Compound & Space group & System & Theory & Remark & Result & measured \\
\hline
orthorhombic Hf2ScKO6 & Amm2 & - & r2SCAN meta-GGA & doubtful & mean electron mass 2.68 electron masses & - \\
tetrataenite (FeNi) & - & +1% axial strain in the [001] direction & revPBE & - & calculated band gap 0.00 eV & - \\
cubic TiCdO3 & - & - & DFT (PBEsol) & - & volume 11.3 Å³ per atom & volume 10.55 Å³/atom (diffraction) \\
Ge2COS & Cc & - & DFT (PBE) & - & volume 18.2 Å³ per atom & - \\
hexagonal Cs3HBr2 & P-6m2 & - & r2SCAN meta-GGA & - & calculated smallest direct gap 3.544 eV & - \\
L12 TiPd3 & Pm-3m & - & r2SCAN meta-GGA & doubtful & density of states within about 0.2 eV of the Fermi level 0.320 states/eV per atom & - \\
monoclinic Ga5InAs6 & Cm & - & HSE06@PBE & - & calculated band gap 0.95 eV & - \\
cotunnite-type CaH2 & Pnma & under biaxial strain of -0.8% in the (010) plane & DFT (PBE) & - & volume 11.7 Å³ per atom & unstrained CaH2 (Pnma): volume 11.98 Å³/atom (diffraction) \\
orthorhombic ordered Cd0.75Hg0.25Se0.5Te0.5 & Pmm2 & - & DFT-LDA & - & calculated band gap 0.00 eV & - \\
rhombohedral FeBiO3 & R3m & - & DFT (PBE) & - & density of states within about 0.2 eV of the Fermi level 0.527 states/eV per atom; spin polarisation near the Fermi level -57.01 %; largest spin moment on one atom 2.689 μB & FeBiO3 (perovskite, R3c): ordered moment 3.7 μB (for Fe, neutron diffraction) \\
CuZr & Cm & +1.5% biaxial strain in the (001) plane & DFT (PBEsol) & - & density of states within about 0.2 eV of the Fermi level 1.046 states/eV per atom & - \\
hexagonal ordered W0.25Mo0.75Ru & P-6m2 & - & DFT-LDA & - & density of states within about 0.2 eV of the Fermi level 0.903 states/eV per atom & - \\